Q: What does PBE+rVV10L give for HfCrTiN3 [Imm2] (remark: doubtful: it includes the strain energy of another functional's geometry)?
A: The formation enthalpy is -1.40 eV atom⁻¹.

Q: What does r²SCAN give for Cu₂CdZrSe₄ [I4̄2m] (remark: doubtful)?
A: The electron effective mass m* is 0.78 mₑ.

Task: estimate the GGA-PBEsol result for Mn₄GaAlB₄ [Cmmm].
Answer: unit-cell edge length a 2.882 angstrom, b lattice parameter 11.01 angstrom, c-axis lattice parameter 5.601 angstrom, ρ 6.719 g/cc and average nearest-neighbor distance 1.993 angstrom

Task: estimate the PET-OMAD-S+D3(BJ) (machine-learned potential) result for Se [P3₁21] (+2% uniaxial strain along [11-20]).
Answer: mean atomic volume 22.5 Å^3/atom
In experiments on unstrained Se (P3221), the volume is 27.10 Å³/atom (diffraction).

Q: What does HSE give for Sb4S3Se3 [Pm] (+1% uniaxial strain along [010], other dimensions held)?
A: The theoretical direct band gap is 1.507 eV.
When Sb4S3Se3 (alloy, Pnma) is measured, the band gap is 1.33 eV (nanostructure, optical absorption).

Task: estimate the PBE+D3(BJ) result for ZnSnO₂ [P4mm].
Answer: mean atomic volume 16.8 Å^3/atom

Task: estimate the GGA-PBE result for PdNi₆Al [P4/mmm].
Answer: net magnetization 0.29 μ_B/atom

Q: What does r²SCAN give for 4H-SiC [P63mc]?
A: The formation enthalpy is -0.36 eV atom⁻¹.
Measurements on SiC (P63mc) find a formation enthalpy of -66.6 kJ/mol, or -0.345 eV/atom (4H).